r2SCAN+U run on MgV4O4(PO4)4 in #2 finished: V/N = 11.3 Å³/atom
r2SCAN meta-GGA run on Mn2FeN2 in #139 finished: V/N = 10.3 Å³/atom
r2SCAN meta-GGA run on Y2NiIr3Si4 in #115 finished: V/N = 16.3 Å³/atom
r2SCAN meta-GGA run on La2ON in #164 finished: V/N = 17.6 Å³/atom
r2SCAN+U run on KNa2UF6 in #146 finished: V/N = 16.2 Å³/atom
r2SCAN meta-GGA run on KZnNpO5 in #15 finished: V/N = 15.8 Å³/atom
r2SCAN meta-GGA run on Sr6AgSi2 in #71 finished: V/N = 36.1 Å³/atom
r2SCAN meta-GGA run on AgPt(SO4)2 in #12 finished: V/N = 13.1 Å³/atom
r2SCAN meta-GGA run on LaZn2 in Fd-3m finished: V/N = 20.9 Å³/atom [observed: LaZn2 (Imma): volume = 23.00 Å³/atom (diffraction)]
r2SCAN meta-GGA run on Sr4Pd3Ge in #25 finished: V/N = 28.4 Å³/atom
r2SCAN+rVV10 run on Rb2UZr2Se6 in #12 finished: V/N = 30.2 Å³/atom
r2SCAN+rVV10 run on alpha-K2Hg3Ge2S8 finished: V/N = 25.5 Å³/atom [observed: volume = 25.17 Å³/atom (293 K, diffraction)]
r2SCAN meta-GGA run on Cu5In in C2/m finished: V/N = 13.1 Å³/atom
r2SCAN meta-GGA run on Pa2Am4O11 in #5 finished: V/N = 14.4 Å³/atom
r2SCAN meta-GGA run on Pt9ZnIn2 in #123 finished: V/N = 15.7 Å³/atom
r2SCAN meta-GGA run on CaYIn6 in #123 finished: V/N = 25.0 Å³/atom
r2SCAN meta-GGA run on Ca3Cu8Sn4 in #186 finished: V/N = 18.3 Å³/atom
r2SCAN meta-GGA run on La8RhPt5 in I-4 finished: V/N = 27.2 Å³/atom
r2SCAN meta-GGA run on ScFe2B2C in I4/mmm finished: V/N = 10.4 Å³/atom
r2SCAN meta-GGA run on TaNbFe2Sb2 in #6 finished: V/N = 17.3 Å³/atom
r2SCAN meta-GGA run on K2NaDyF6 in #87 finished: V/N = 16.3 Å³/atom
r2SCAN+U run on olivine lithium manganese(II) phosphate finished: V/N = 10.8 Å³/atom [observed: volume = 10.81 Å³/atom (diffraction)]
r2SCAN meta-GGA run on Na3AsOS3 in #36 finished: V/N = 21.2 Å³/atom
r2SCAN meta-GGA run on CaAu6Ga in #123 finished: V/N = 20.2 Å³/atom
r2SCAN meta-GGA run on Co3Se2S2 in C2/m finished: V/N = 15.9 Å³/atom
r2SCAN+U run on Mn7SiO12 in I41/acd finished: V/N = 10.5 Å³/atom [observed: volume = 10.38 Å³/atom (diffraction)]
r2SCAN+rVV10 run on Li2InSbBr6 in #148 finished: V/N = 31.4 Å³/atom
r2SCAN meta-GGA run on TaNb in Pm-3m finished: V/N = 18.1 Å³/atom
r2SCAN meta-GGA run on Fe4Ni15As in #123 finished: V/N = 10.9 Å³/atom
r2SCAN+rVV10 run on C8H22N2O7 in #4 finished: V/N = 7.9 Å³/atom
r2SCAN meta-GGA run on Hf2MnGa in P4/mmm finished: V/N = 16.8 Å³/atom
r2SCAN+rVV10 run on BaSb2Se4 in #14 finished: V/N = 29.6 Å³/atom [observed: volume = 29.31 Å³/atom (diffraction)]